We ran r²SCAN+rVV10 on Se (P3₁21) (remark: doubtful: it includes the strain energy of another functional's geometry) and found that its energy relative to the P3221 structure is 0.04 meV/atom.
When SiO2 (I41/amd) is calculated with MACE-MPA-0 (machine-learned potential), the energy relative to the P3221 structure is 256.6 meV/atom.
When argutite (GeO₂) is calculated with DFT (PBE) (remark: doubtful), the energy relative to the P3221 structure is 2.25 meV/atom.
We ran DFT (PBE) on zinc-blende HgTe and found that its energy relative to the P3221 structure is -66.11 meV/atom, its shear modulus (Hill average) is 12.61 GPa, its Young's modulus (Hill average) is 33.66 GPa, its Poisson's ratio (Hill average) is 0.334, its longitudinal speed of sound in a polycrystal is 2.637 km/s and its transverse speed of sound in a polycrystal is 1.316 km/s. Experiment gives it a shear modulus of 14.7 GPa, a Young's modulus of 39.4 GPa (290 K, Hill average from single-crystal stiffnesses), a Poisson's ratio of 0.35 (290 K, Hill average from single-crystal stiffnesses) and a longitudinal speed of sound of 2.76 km/s (298 K).
We ran MACE-MPA-0 (machine-learned potential) on AlBiO4 (P3121) and found that its energy relative to the P3221 structure is 0.00 meV/atom.